Compound & Symmetry & System & Method & Remark & Result & lab value \\
\hline
AlGaN2 & P3m1 & - & HSE06@PBE & - & computed band gap 4.22 eV & - \\
NdPd2Sn2 & I4/mmm, tetragonal & -3% uniaxial strain along [100] & HSEsol & doubtful & near-Fermi-level density of states (DOS, window half-width ≈ 0.2 eV) 0.456 states/eV per atom; spin polarisation of the electronic states near the Fermi level -4.91 % & - \\
perovskite magnesium metagermanate & - & - & SG4 & without LO-TO splitting & highest-frequency Γ mode without LO–TO splitting 739 cm^-1 & MgGeO3 (R-3): highest zone-centre phonon = 722 cm⁻¹ (powder, Raman and infrared spectroscopy) \\
CsKSF6 & P312, trigonal & - & r2SCAN & - & average volume per atom 21.5 Å³ per atom & - \\
Ti6IrS2 & P-62m, hexagonal & - & PET-OMat-S (machine-learned potential) & - & ΔH_f -0.82 eV/atom & - \\
Ti2InN MAX phase & - & +0.8% biaxial strain in the (10-10) plane & PBEsol & - & near-Fermi-level density of states (DOS, window half-width ≈ 0.2 eV) 0.561 states/eV per atom; energy difference ΔE with respect to the unstrained lattice 1.566 meV per atom; mean in-plane stress σ_∥ (positive = tensile) 2.376 GPa & - \\
NbCu7 & Fm-3m, cubic & +0.8% biaxial strain in the (001) plane & SevenNet-0 (machine-learned potential) & - & energy difference ΔE with respect to the unstrained lattice 0.329 meV per atom; mean in-plane stress σ_∥ (positive = tensile) 0.482 GPa & - \\
Sr5Ca & P4/mmm, tetragonal & - & HSE06 & doubtful: it includes the strain energy of another functional's geometry & ΔH_f 0.05 eV/atom & - \\
iron(II) selenate & Cmcm, orthorhombic & - & PBEsol+SOC & not the ground state & near-Fermi-level density of states (DOS, window half-width ≈ 0.4 eV) 0.491 states/eV per atom; maximum local spin moment 3.160 μ_B; largest absolute orbital contribution to an atom's magnetic moment 0.022 μ_B & - \\
Mn7Pd9 & I4/mmm, tetragonal & at 6 GPa & r2SCAN & not the ground state & near-Fermi-level density of states (DOS, window half-width ≈ 0.4 eV) 0.311 states/eV per atom; spin polarisation of the electronic states near the Fermi level -20.03 %; maximum local spin moment 4.152 μ_B & - \\
Ge7S6Te & R-3m, rhombohedral & - & r2SCAN & - & ρ_calc 4.788 g/cc; mean nearest-neighbour distance 2.725 Å; lattice parameter a 3.877 Å; unit-cell parameter c 66.21 Å; ⟨d⟩ from the Ge site to its 6 NNs 2.739 Å & - \\
LaNi7O12 & Im-3 & at 9 GPa & PBEsol & doubtful & average volume per atom 8.8 Å³ per atom & - \\
magnesium boron nitride & P4/mmm, tetragonal & -0.75% biaxial strain in the (100) plane & HSE06 & - & average volume per atom 10.5 Å³ per atom & unstrained Mg3BN3 (P63/mmc): volume = 12.46 Å³/atom (diffraction) \\
Hf2ZrSiO8 & P-42m, tetragonal & - & r2SCAN & doubtful & harmonic average of the effective mass of holes over crystal directions 2.920 m₀ & - \\
ScMn2In4 & I4/mmm, tetragonal & - & rev-vdW-DF2 & - & near-Fermi-level density of states (DOS, window half-width ≈ 0.2 eV) 0.778 states/eV per atom; spin polarisation of the electronic states near the Fermi level -23.28 %; maximum local spin moment 3.242 μ_B & - \\
CuAg2In2 & P-3m1, trigonal & - & MACE-MPA-0 (machine-learned potential) & - & softest optical mode frequency at q = 0 (negative if unstable) 51.79 cm^-1 & - \\